First-principles data

When Li$_3$MnFe$_4$O$_8$ (P1) is calculated with r2SCAN meta-GGA, the mean atomic volume is 11.2 Å^3/atom.
Measurements on MnSe (Fm-3m) find a formation enthalpy of -154.9 kJ/mol. When MnSe (P6$_4$22) is calculated with r2SCAN meta-GGA, the E$_f$ is -0.83 eV/atom.
We ran r2SCAN meta-GGA on Ti$_3$Pt$_3$Sn$_2$Ge (P3m1) and found that its magnetization M is 0.00 μB per atom.
When PdBe$_2$ (Fddd) is calculated with r2SCAN meta-GGA, the magnetization M is 0.00 μB per atom.
As measured, CuBr2 (C2/m) has a volume of 25.58 Å³/atom (293 K, diffraction). When CuBr$_2$ (P2$_1$/c) is calculated with r2SCAN+D4, the mean atomic volume is 24.4 Å^3/atom.
When TlB$_2$F$_7$ (P3$_1$) is calculated with r2SCAN meta-GGA, the E$_f$ is -2.89 eV/atom.
When MgMnPb (P4/nmm) is calculated with r2SCAN meta-GGA, the magnetization M is 0.00 μB per atom.
When RbTaB$_2$O$_6$ (Pmn2$_1$) is calculated with r2SCAN meta-GGA, the calculated density is 4.56 g cm⁻³, the E$_{compound}$ − E$_{competing}$ phases is -8 meV/atom and the E$_{coh}$ is 6.59 eV/atom.
When Sn$_5$Sb$_2$Te$_6$Se$_2$ (P$\bar{3}$m1) (gap: HSE06, wavelength: 589, thickness: 500) is calculated with r2SCAN+rVV10, the calculated Kane energy at the minimum direct band gap is 0.55 eV.
We ran r2SCAN+U on Co3Al3Cr2O12 (R3) and found that its site magnetic moment (max.) is 2.36 μB, its magnetization is 0.40 T and its min(E$_{non}$-FM) − E$_{FM}$ is 1 meV per magnetic atom.
When V(P$_2$)(SO$_4$) (P4/n) is calculated with r2SCAN+U, the mean atomic volume is 18.3 Å^3/atom.
We ran r2SCAN meta-GGA on SrRu$_2$B$_2$ (Fddd) and found that its calculated density is 6.82 g cm⁻³, its E$_{coh}$ is 5.70 eV/atom and its DOS at the Fermi level is 0.45 per eV per atom.
We ran PBEsol+DMFT at 600 K with a fixed double counting on CaCu5-type LaCo5 (P6/mmm) (double counting: fixed, kelvin: 600) and found that its relative DMFT spectral weight of the magnetic ions at the poorer gap edge (taken as 0 for no gap or a gap set by a wide band) is 0.0 %.
We ran r2SCAN+rVV10 on Ca3CCl2 (Immm) and found that its calculated density is 2.63 g cm⁻³ and its E$_{coh}$ is 4.25 eV/atom.
We ran r2SCAN meta-GGA on Hf$_2$N$_2$S (P$\bar{3}$m1) and found that its calculated density is 9.73 g cm⁻³, its E$_{compound}$ − E$_{competing}$ phases is 15 meV/atom and its E$_{coh}$ is 7.03 eV/atom.
When CeMgF6 (R-3) is calculated with r2SCAN+U, the E$_{compound}$ − E$_{competing}$ phases is 38 meV/atom.